Calculated properties

formula, space group, expt., method, V/N [A^3/atom]
U4PdGa12, Im-3m, -, DFT (r2SCAN), 18.8
ReSi2, I4/mmm, volume = 12.58 Å³/atom (diffraction), DFT (r2SCAN), 13.0